DFT results

[r²SCAN with HSE06 band edges] θ-aluminium trifluoride, vacant F site, Wyckoff site 8j, x = 0.12, y = 0.12, z = 0.09, optimal growth conditions for forming the defect: defect formation energy at the valence band maximum (q = +1) = -5.39 eV, defect formation energy at the valence band maximum (q = 0) = 2.16 eV, defect formation energy at the valence band maximum (q = -1) = 9.88 eV
[r²SCAN+rVV10] monoclinic SnI2 (stannous iodide) (C2/m), (001) facet, terminated by half a layer of Sn, with I beneath, from the bulk band edges: ionisation energy = 5.34 eV; vs experiment: SnI2 (C2/m): ionisation energy 5.64 eV (film, UPS)